Simulation summary

Sb2Ni4O9 (P21) by r²SCAN => magnetic moment 0.0 μ_B/atom
TiPtSi (Pnma), -1.2% isotropic strain within the (100) plane by GGA-PBE => cell volume per atom 15 Å3/atom
MnVCS (P3m1), ε_biax = +2.4% in the (0001) plane, all other strains zero by GGA-PBEsol => mean NN distance 2.175 angstrom, distance from carbon to the closest atom in its first coordination shell 2.079 angstrom, longest C–neighbour distance in the first coordination sphere 2.152 angstrom
LaLuCO (R3m), +3% uniaxial strain along [0001], other dimensions held by GGA-PBEsol (remark: without LO-TO splitting) => ω_max(Γ) 537 cm⁻¹
Mg₄Se₃Te (P3m1) by r²SCAN (remark: doubtful: it includes the strain energy of another functional's geometry) => formation enthalpy -1.4 eV/atom
WMoTe₄ (Pmmn), -1.5% uniaxial deformation along [001] by LDA (remark: doubtful) => orientationally averaged effective hole mass (harmonic average) 1.347 mₑ
Y₂ScInN₄ (R3̄m) by r²SCAN => cell volume per atom 13 Å3/atom
CuInW2O8 (C2/c), -0.5% biaxial strain in the (001) plane by GGA-PBEsol => cell volume per atom 11 Å3/atom; vs measured: unstrained CuInW2O8 (C2/c): volume 11.68 Å³/atom (diffraction)